Ca1 Cu1 F4 (I4/mcm, #140) by HSE06 hybrid DFT -> average volume per atom 13 Å³ per atom; vs measured: volume = 12.43 Å³/atom (diffraction)
Li3Rh2Zn4 (P-3m1), neutral Li vacancy, Li-rich by r2SCAN meta-GGA -> formation energy 1.1 eV
Mg15 S32 Sn1 Zn16 (I-4m2, #119) by DD-r2SCANH with spin-orbit coupling -> computed band gap 2.7 eV
Cr1 Ga1 O3 (R-3, #148) by HSE06 hybrid DFT -> computed Eg^dir 5.12 eV, computed band gap in the presence of spin-orbit coupling 5.08 eV
orthorhombic perovskite ScVO3 by r2SCAN meta-GGA -> ΔHf -3.2 eV atom⁻¹
RhSb (Pnma) by r2SCAN+rVV10 -> average vacancy-set energy 1.22 eV
N6 Sc1 Zr5 (C2/m, #12) by r2SCAN meta-GGA (remark: 100% if the elements aren't told apart) -> fraction of the Wulff shape covered by the predominant {hkl} family 67 %
W2O5 (P2/m) by r2SCAN+U+rVV10 -> average volume per atom 13 Å³ per atom
Pd6CuTe (Fm-3m), (331) surface by r2SCAN meta-GGA -> E_surf 1.3 J/m²
Hf2ZnAl3 (R-3m), (11-20) surface by r2SCAN meta-GGA -> E_surf 1.9 J/m²
Ga1 Ru1 V6 (P4/mmm, #123) by r2SCAN meta-GGA -> average volume per atom 13 Å³ per atom
Cs1 Hg1 S3 Tm1 (010) surface (Cmcm, #63), atoms: as cut by HSE06, as a correction to r2SCAN+rVV10 (remark: 4f levels left out) -> ionization potential from the HSE06 hybrid functional 3.17 eV, HSE06 electron affinity 0.11 eV
Co5 Fe1 Ga2 (I4/mmm, #139) by r2SCAN+rVV10 -> magnetic moment per atom 1.4 Bohr magnetons per atom
K3Mn2F7 (I4/mmm), (001) surface by r2SCAN+U+rVV10 -> electron affinity Eea calculated with a semilocal XC functional 0.46 eV, E_vac − E_VBM (semilocal DFT) 4.31 eV
Al1 Cu1 Se4 Zn2 (I-4, #82) by derived from HSE06, and from the study of doping limits (r2SCAN, against HSE06's band edges) -> separation of the n-type and p-type Fermi-level pinning energies 1.04 eV
NaC5H2O5N3·2H2O (P-1, #2) by HSE06 hybrid DFT -> computed Eg^dir 3.46 eV, ρ 1.47 g/cc, energy above the lowest-energy combination of other phases 447 meV per atom